Calculated properties

Calculations on ordered Sn₀.₅Ge₂.₅Pb₂ (I4̄, tetragonal) with LAK yield a mean atomic volume of 33.8 Å^3/atom. When O5 Ta2 (β) is measured, the formation enthalpy is -489 kcal/mol, or -3.029 eV/atom (powder, 298.15 K, combustion bomb calorimetry). Calculations on O5 Ta2 (Pbam, orthorhombic) with PW91 (remark: doubtful: it includes the strain energy of another functional's geometry) yield an E_f of -2.81 eV atom⁻¹. With GGA-PBEsol, we obtain for Na2PdC2 (P-3m1) (-2% biaxial strain in the (0001) plane) a lattice strain Δd/d0 of the (0001) planes of 0.191 %. With GGA-PBE, we obtain for Co1 Cu3 (Pmmm, orthorhombic) an E_f of 0.13 eV atom⁻¹. Calculations on Ag2 In1 Sb1 (Pmma, orthorhombic) with GGA-PBE yield a computed energy band gap of 0.00 eV. Calculations on Ir3Co5 (Fmm2) with GGA-PBEsol (remark: doubtful) yield a net magnetic moment μ of 1.00 μ_B/atom. With HSE06@PBE, we obtain for SnSi2O6 (C222) a computed energy band gap of 4.99 eV. Calculations on Cr1 Cu1 O2 (C2/m, monoclinic) (under uniaxial strain of +1.6% in the [001] direction) with GGA-PBEsol yield a longest center-to-vertex distance in the O coordination polyhedron of 1.975 Å and a ⟨ε⊥⟩ of -0.710 %. Calculations on Ga1 In2 N4 Sc1 (P3m1, trigonal) with r²SCAN yield a min. optical phonon freq. at Γ (imag. as negative) of 69.64 cm-1. Calculations on O6 Si2 Zr1 (C222, orthorhombic) (biaxially strained by -4.5% in the (100) plane) with HSE06@PBE yield a computed energy band gap of 6.70 eV. With RPBE, we obtain for Co2Ni2Cu (R-3m) a DOS near EF (about ±0.2 eV) of 1.079 states/eV per atom, a spin polarization P close to the Fermi level of -70.96 % and a largest atomic spin magnetic moment of 1.643 μ_B. In experiments on Cd1 O1 (Fm-3m), the bulk modulus is 150 GPa (powder, high-pressure X-ray diffraction). With vdW-DF-cx, we obtain for Cd1 O1 (Fm3̄m, cubic) a K0 of 144 GPa. With rev-vdW-DF2, we obtain for Pt2SSeTe2 (Pm) (+1% biaxial strain in the (001) plane) a DOS near EF (about ±0.2 eV) of 0.323 states/eV per atom, an elastic strain energy of 1.230 meV per atom and a mean in-plane stress σ∥ (positive = tensile) of 1.073 GPa. As measured, GaSb (F-43m) has a band gap of 0.7 eV (sphalerite). With PBE+D3(BJ), we obtain for zinc blende GaSb (remark: doubtful: so small a gap may close between the k-points) a computed energy band gap of 0.06 eV. With PBE+D3(BJ), we obtain for AuAlI4 (R-3m) an E_f of -0.43 eV atom⁻¹. With GGA-PBEsol, we obtain for Al1 Ga1 In2 O6 (P6̄m2, hexagonal) (biaxially strained by +2.4% in the (0001) plane) a min. optical phonon freq. at Γ (imag. as negative) of 88.24 cm-1, a mean clamped-ion dielectric constant of 4.336 and an isotropically averaged refractive index n(λ → ∞) of 2.082.